First-principles data

crystal & symmetry & system & method & remark & result & observed \\
\hline
AuAlS$_2$ & R-3m & - & PET-OMat-S+D3(BJ) (machine-learned potential) & - & lowest ω$_{opt}$(Γ) (< 0 if imaginary) 73.49 cm⁻¹ & - \\
Nb4NiAs & P4/mcc & (101) surface, 7.8 Å film & HSE06 hybrid DFT & - & computed bandgap energy 0.00 eV & - \\
Ta8Zn & - & (110) film, about 14 Å thick, with Ti for the outermost Ta & r2SCAN meta-GGA & - & average DOS within approximately ±0.2 eV of the Fermi level 0.943 states/eV per atom; spin polarisation near the Fermi level -6.06 %; maximum spin magnetic moment on a single atom 1.154 μ_B & - \\
ordered Sc$_{0.25}$Ga$_{0.25}$Al$_{0.5}$N & Cmmm & Ge substituting for Ga, 1-in-4 replacement & RS-DDH & - & computed E$_{gap}$ (HOMO-LUMO) 0.000 eV & - \\
Ag$_2$Al & P4/nmm & - & DFT (PBEsol) & - & cell volume per atom 16.4 Å^3/atom & - \\
PdGa$_3$Sn(010) surface & P2$_1$/m & d$_{slab}$ = 7.8 Å & DFT (PBEsol) & - & surface energy γ 0.81 J/m^2 & - \\
Ti5MnIr6 & P2/m & V substituting for Ti (next to 8 Ir and 4 Ti), 1 in 10 & HSE06 hybrid DFT & not the ground state; doubtful: it includes the strain energy of another functional's geometry & substitution energy E$_{sub}$ 0.20 eV & - \\
Ga$_2$AlSb$_3$(10-10) surface & P6$_3$mc & d$_{slab}$ = 11.2 Å & TM & - & ionisation energy 4.63 eV & - \\
ordered HfS$_{0.5}$Te$_{1.5}$ & C2/m & - & r2SCAN-L & - & average DOS within approximately ±0.4 eV of the Fermi level 0.182 states/eV per atom & - \\
M-type GdTaO4 & C2/c & - & DD-RSH-CAM & - & computed widest DOS gap near the Fermi level E$_F$ 6.484 eV; computed E$_{gap}$ (HOMO-LUMO) 6.484 eV; maximum spin magnetic moment on a single atom 6.920 μ_B & - \\
NbFeB$_4$ & P6/mmm & Ni substituting for Fe, 1-in-4 replacement & HISS & - & average DOS within approximately ±0.4 eV of the Fermi level 0.201 states/eV per atom & - \\
IrIn$_3$(010) surface & Pnma & d$_{slab}$ = 12.5 Å & SCAN+rVV10 & doubtful: it includes the strain energy of another functional's geometry & surface energy γ 1.13 J/m^2 & - \\
Hf4C2SbTe & P-6m2 & B substituting for C, 1 in 8 & HSE06 hybrid DFT & - & average DOS within approximately ±0.4 eV of the Fermi level 0.280 states/eV per atom & - \\
SrCa2Ir & Cmcm & (001) surface, 13.8 Å film & DFT-LDA & - & E$_{vac}$ − E$_F$ 1.77 eV & - \\
Zn2In3AlO8 & R-3m & Pb substituting for In, 1 in 6 & r2SCAN meta-GGA & doubtful & net spin magnetic moment per cell 0.125 μ_B; maximum spin magnetic moment on a single atom 0.025 μ_B & - \\
V$_3$InC$_2$ & P6$_3$/mmc & neutral antisite In on the vanadium sublattice (3-fold site), 48 atoms per supercell, pure elements as reference & DFT (PBEsol) & - & energy of formation 3.64 eV & - \\
Ag$_3$SbO$_4$ & P-43n & - & LAK & - & cell volume per atom 16.4 Å^3/atom & - \\
Mo$_3$Cr & Pm-3n & neutral vacancy on the Mo sublattice, simulation box of 32 atoms & r2SCAN meta-GGA & - & average DOS within approximately ±0.4 eV of the Fermi level 0.752 states/eV per atom & - \\
AgCuCdGeSe$_4$ & I-4 & Tl substituting for Cd, 1-in-4 replacement & r2SCAN+rVV10+SOC & doubtful: it includes the strain energy of another functional's geometry & substitution energy E$_{sub}$ 1.16 eV & - \\
ordered KI$_{0.5}$Cl$_{0.5}$ & P4/mmm & - & DFT (PBEsol) & - & computed bandgap energy 4.24 eV & - \\
Cr$_2$FePt$_9$ & P4/mmm & neutral vacancy on the Fe sublattice, 48 atoms per supercell, pure elements as reference & DFT (PBEsol) & - & energy of formation 1.13 eV & - \\
BaIn$_2$O$_4$ & P2$_1$/m & Ga substituting for In (site 1 of 2), 1-in-8 replacement & HSE06 hybrid DFT & - & computed widest DOS gap near the Fermi level E$_F$ 3.691 eV; computed E$_{gap}$ (HOMO-LUMO) 3.691 eV & undoped BaIn2O4 (monoclinic, P21/c): band gap = 2.8 eV (powder, diffuse reflectance) \\
ordered Mg$_{0.4}$Zn$_{0.6}$S$_{0.6}$Te$_{0.4}$ & R3m & - & PET-OMAD-S (machine-learned potential) & without LO-TO splitting & top zone-centre optical mode 356 cm⁻¹ & - \\
Hf$_4$NbZn$_5$(101) surface & P4/mmm & d$_{slab}$ = 6.5 Å & optB88-vdW & - & E$_{vac}$ − E$_F$ 4.29 eV & - \\
TiSi & Cmcm & - & vdW-DF2 & - & computed bandgap energy 0.00 eV & TiSi (Pnma): band gap = 0 eV (metallic, no gap) \\
Pt9ZnIn2 & P4/mmm & Cd substituting for In, 1 in 4 & HSE12s & - & average DOS within approximately ±0.4 eV of the Fermi level 0.589 states/eV per atom & - \\
Pd$_6$Ag$_2$B & Fm-3m & - & LAK & doubtful & average DOS within approximately ±0.4 eV of the Fermi level 0.387 states/eV per atom & - \\
Sc$_4$Ga$_2$O(100) surface & I4/mmm & d$_{slab}$ = 10.4 Å & DFT-LDA & - & E$_{vac}$ − E$_F$ 3.29 eV & - \\
HfNiCuIn & F-43m & - & r2SCAN meta-GGA & - & average DOS within approximately ±0.4 eV of the Fermi level 0.404 states/eV per atom & - \\
CuH$_6$N$_2$Br & C2/c & - & MVS & - & computed widest DOS gap near the Fermi level E$_F$ 2.830 eV; computed E$_{gap}$ (HOMO-LUMO) 2.830 eV & - \\
Hg$_2$ZnO$_3$(100) surface & Cmc2$_1$ & d$_{slab}$ = 10.5 Å & DFT (PBEsol) & - & ionisation energy 5.25 eV & - \\
Sn3GeSi8 & P3m1 & neutral Sn-on-Si antisite (site 8 of 8), 48-atom cell, from the pure elements & DFT (PBEsol) & - & energy of formation 0.52 eV & - \\